Simulation summary

| compound | symmetry | system | experimental value | functional | remark | calculated band gap [eV] |
|---|---|---|---|---|---|---|
| CuPt-ordered AlInP2(11-20) | - | 8.1-Å-thick slab | In0.5Al0.5P (zincblende random alloy, F-43m): smallest direct gap = 2.6 eV (film, low-temperature optical absorption) | DFT-HSE06 | - | 2.2 |
| PbSnSeS | I-4m2 | - | - | WC | - | 0.0 |
| Mo2SiGe | P21 | (100) surface, 14.8 Å film | - | DFT-PBEsol | - | 0.0 |
| Al3PN2 | Cmc21 | (110) surface, 10.1 Å film | - | DFT-HSE06 | - | 3.2 |
| wurtzite MgTe | P63mc | (10-10) surface, 7.9 Å film | bulk MgTe (β, wurtzite, P63mc): band gap = 3.49 eV (direct) | HSE06@PBE | - | 3.3 |
| Al2PBr | - | free-standing 2D crystal | - | rev-vdW-DF2 | - | 0.5 |
| HgCdSSe(11-20) | R3m | 6.3-Å-thick slab | - | DFT (LDA) | - | 1.1 |
| Fe2CoNi2 | I4/mmm | - | - | DFT-PBE | - | 0.0 |
| Ga2TeSe | P-3m1 | free-standing 2D crystal, 4-layer | GaTe0.5Se0.5 (alloy, monoclinic, C2/m): band gap = 1.8 eV (nanostructure, photoluminescence) | DFT (LDA) | - | 0.6 |
| SnO2 | P-3m1 | sheet, 3 layers | bulk SnO2 (P42/mnm): band gap = 3.6 eV (bulk) | HSE06@PBE | - | 3.6 |
| AlGaIn3Sb5 | R3m | - | - | DFT-HSE06 | - | 0.3 |
| Al5PAs3Sb(010) | Imm2 | 4.1-Å-thick slab | - | HSEsol | - | 2.1 |
| InSc2YN4 | Pmmm | - | - | AM05 | - | 0.6 |
| GaIn2P3 | Cm | - | - | DFT-HSE06 | - | 1.7 |
| Pt4Ru | - | (001)-oriented film, around 14 Å thick, {110} surface in the parent cubic setting | - | revPBE | - | 0.0 |
| Sr2SeS | P4/mmm | - | - | HSE06@PBE | - | 3.2 |
| zincblende AgI | - | - | band gap = 2.8 eV (zincblende) | DFT-r2SCAN | - | 1.8 |
| CoP2 | P21/c | (010) surface, 11.1 Å film | bulk CoP2 (P21/c): band gap = 0.34 eV (powder, temperature dependence of resistivity) | B3LYP | doubtful: the step to a band edge, which was taken from another method's bands, may not hold here | 1.0 |
| chalcopyrite InCuSe2 | - | - | band gap = 1.02 eV (chalcopyrite, 300 K) | WC | - | 0.0 |
| MoW2S6 | Cm | - | - | HSE06@PBE | - | 1.5 |
| In3NP2 | P3m1 | (11-20) surface, 5.9 Å film | - | DFT-HSE06 | - | 1.3 |
| In2Sc3N5 | C2/m | - | - | PBE0+D3(BJ) | - | 3.3 |
| BiSbSTe2 | C2/m | free-standing 2D crystal, 2-layer | - | PBE0@PBE | - | 1.2 |
| InBP2 | - | (11-20)-oriented film, approximately 7 Å thick, indexed in the ordered unit cell, with As on the outermost P sites | - | DFT-PBE | - | 0.5 |
| Ge2ZrTiO8 | C222 | - | - | DFT-PBEsol | - | 2.8 |
| loellingite FeAs2(010) | - | 17.6-Å-thick slab | bulk FeAs2 (Pnnm): band gap = 0.22 eV (298 K) | DFT-HSE06 | doubtful: the step to a band edge, which was taken from another method's bands, may not hold here | 0.8 |
| SnMgO2(010) | P21/m | 5.3-Å-thick slab | - | DFT-PBEsol | - | 1.5 |
| B2 MnNi(110) | Pm-3m | 10.3-Å-thick slab | bulk MnNi (L1_0, P4/mmm): band gap = 0 eV (a metal, no gap) | rev-vdW-DF2 | - | 0.0 |
| ZnMg2O3(010) | Immm | 8.5-Å-thick slab | - | DFT (LDA) | - | 2.4 |
| Mg3P2(111) | Pn-3m | 13.9-Å-thick slab | bulk Mg3P2 (Ia-3): band gap = 1.6 eV (approximate value) | PBE0@PBE | - | 2.7 |
| Al2GaN3 | Cmc21 | - | Al2GaN3 (alloy, P63mc): band gap = 4.87 eV (film, optical transmittance and reflectance) | DFT-HSE06 | - | 4.8 |
| Ga4InP5(11-20) | R3m | 5.9-Å-thick slab | - | LAK | - | 0.9 |